DFT results

With HSE06 hybrid DFT, we obtain for LiPbTeF [P4/nmm] a computed E_g of 1.77 eV.
Calculations on BeZnTe2 [Pna21] with DFT (PBEsol) yield a m_h* (harmonic average over directions) of 0.317 m_e.
Calculations on IrSnSe4 [P2/m] with MS0 yield a mean density of states in a window of roughly ±0.2 eV centred on E_F of 0.387 states/eV per atom.
Calculations on the Ti-W-Cu compound Ti3WCu2 [P4/mmm, #123] with r2SCAN meta-GGA yield a mean density of states in a window of roughly ±0.2 eV centred on E_F of 1.170 states/eV per atom, a G_VRH of 46.99 GPa, a polycrystalline Young's modulus (Hill) of 127.8 GPa, a C11 of 207.3 GPa, a C12 of 134.4 GPa and a C13 of 130.1 GPa.
Calculations on the Pt-Au compound PtAu5 [P-62m, #189] (-1% [1-100] uniaxial strain) with EAM (force field) yield a strain energy E_s of 0.502 meV/atom and an applied uniaxial stress (σ > 0 for tension) of -0.313 GPa.
With v2-sregTM, we obtain for the Mo-Ir-Co-Pt compound Mo2IrCo2Pt3 [Pmm2, #25] a mean density of states in a window of roughly ±0.2 eV centred on E_F of 0.727 states/eV per atom, a spin polarisation near the Fermi level of 12.34 % and a largest on-site spin moment of 1.931 μB.
Calculations on Sc5GaN6 [C2/m] (+1% biaxial strain in the (001) plane) with SCAN (remark: doubtful) yield a m_e* of 0.33 m_e.
With r2SCAN meta-GGA, we obtain for PbSiAs2 [I-42d, #122] (at the lattice parameters of CdSiAs2) a ⟨d_NN⟩ of 2.396 Å and an average nearest-neighbor distance at the 4-coordinate Pb site of 2.788 Å.
Calculations on KRbCd2Rh2Cl12 [C2] with r2SCAN meta-GGA yield a volume of 28.8 Å3/atom.
Calculations on ordered AlAs0.75Sb0.25 [R3m, #160] with DFT-LDA yield a computed lowest direct band-gap energy E_dir of 0.687 eV.
With rVV10, we obtain for the platinum tantalum niobium telluride PtTaNbTe6 [Cm, #8] ((001) plane strained biaxially by -1.5%) a mean density of states in a window of roughly ±0.2 eV centred on E_F of 0.241 states/eV per atom, a strain energy E_s of 2.936 meV/atom and an average in-plane stress (σ_xx + σ_yy)/2 (tensile > 0) of -1.189 GPa.
Calculations on the indium gold antimonide InAuSb [F-43m, #216] (at the lattice parameters of InNiSb) with r2SCAN meta-GGA yield a ⟨d_NN⟩ of 2.695 Å and an average nearest-neighbor distance at the 8-coordinate Au site of 2.695 Å.
Calculations on the Ba-Mg-Al-Ga compound Ba4Mg4AlGa3 [I4mm, #107] (+1.5% [110] uniaxial strain) with r2SCAN meta-GGA yield a volume of 31.1 Å3/atom.
Calculations on the sodium zinc aluminum selenide NaZn2AlSe4 [I-42m, #121] with SG4 yield a C13 of 44.28 GPa, a C33 of 55.71 GPa, a C44 of 20.38 GPa, a Poisson's ratio (Voigt–Reuss–Hill average) of 0.364, a speed of sound (longitudinal, polycrystalline) of 4.073 km s⁻¹ and a transverse acoustic velocity v_T in polycrystalline form of 1.881 km s⁻¹.
With PBEsol+DMFT, we obtain for MnAg2TeO6 [R3, #146] a long-time d-shell moment in the paramagnet (maximum over sites) of 2.974 μB and a max. d-shell μ_inst of 3.162 μB.
Calculations on the zirconium telluride Zr5Te4 [I4/m, #87] ((001) plane strained biaxially by -4.5%) with WC yield a mean density of states in a window of roughly ±0.2 eV centred on E_F of 0.594 states/eV per atom.
Calculations on ordered Sn0.5Si0.375Ge0.125 [P3m1, #156] ((0001) plane strained biaxially by -0.75%) with GFN1-xTB (tight binding) yield a strain energy E_s of 1.124 meV/atom and an average in-plane stress (σ_xx + σ_yy)/2 (tensile > 0) of -0.868 GPa.
Calculations on the strontium nickel platinum silicide Sr2NiPt3Si4 [P-4m2, #115] with DFT (PBEsol) yield a volume of 17.6 Å3/atom.
With r2SCAN meta-GGA, we obtain for the strontium zinc sulfide Sr3ZnS4 [P4/mmm, #123] a m_h* (harmonic average over directions) of 0.834 m_e.
With rev-vdW-DF2, we obtain for CO2 [Cmce, #64] a median optical transition energy of 8.947 eV.
Experimentally, unstrained CsBi4Te6 (C2/m) has a band gap of 0.1 eV (approximate value). Calculations on CsBi4Te6 [C2/m] (+2% biaxial strain in the (100) plane) with DFT (PBEsol) yield a computed E_g of 0.36 eV.
Measurements on Cu3Ge (Pmmn) find a = 4.2 Å (on the paper's own axes). Calculations on epsilon1-Cu3Ge with r2SCAN meta-GGA yield a lattice parameter along the a axis of 4.178 Å, a cell parameter along the b axis of 5.237 Å, a unit-cell parameter c of 4.529 Å, a crystallographic density D_x of 8.824 g/cm^3, a ⟨d_NN⟩ of 2.570 Å and a shortest Cu–neighbor distance in the first coordination shell of 2.562 Å.
Calculations on the Mn-Fe-Pt compound MnFe2Pt9 [P4/mmm, #123] with MACE-MPA-0 (machine-learned potential) (remark: not the ground state) yield an E_form of -0.26 eV atom⁻¹.
With TM, we obtain for In2Sn7 [P-31m] (+0.5% biaxial strain in the (0001) plane) a mean density of states in a window of roughly ±0.2 eV centred on E_F of 0.460 states/eV per atom.
With r2SCAN meta-GGA, we obtain for Cd2Zn2S2SeTe [Ama2, #40] an onset of the high-absorption region (α ≥ 10/μm) of 2.965 eV, an optical reflectance for 589 nm light of 21.60 %, a refractive index at 589 nm of 2.730, a k at 589 nm of 0.127, a refractive index at 193 nm of 1.946 and a k at 193 nm of 1.919.
With r2SCAN meta-GGA, we obtain for Mg4SeSTe2 [Aem2, #39] (remark: without LO-TO splitting) a highest Γ-point phonon frequency of 327 cm^-1.
With PBE0@PBE, we obtain for MoWSSe3 [Pm, #6] (-0.8% [010] uniaxial strain) a computed E_g of 2.01 eV.
With r2SCAN+D3(BJ), we obtain for Pt2Hf2S3Se5 [P3m1, #156] (+2% [1-100] uniaxial strain) a strain energy E_s of 3.662 meV/atom and an applied uniaxial stress (σ > 0 for tension) of 2.680 GPa.
With DFT-LDA, we obtain for Ag2BaC2O6 [P-3, #147] (at the lattice parameters of PbAg2C2O6) a m_e* of 0.75 m_e.
When BaZrO3 (Pm-3m) is measured, the volume is 14.73 Å³/atom (diffraction). Calculations on BaZrO3 [I4/mcm] with r2SCAN meta-GGA yield a volume of 14.9 Å3/atom.
With DFT (PBE), we obtain for the Mo-Mn-Ni-Al compound Mo2MnNi2Al10 [Cm, #8] an E_form of -0.22 eV atom⁻¹.
With HSE06+D3, we obtain for C20H14N2 [P-1, #2] a m_e* of 3.16 m_e.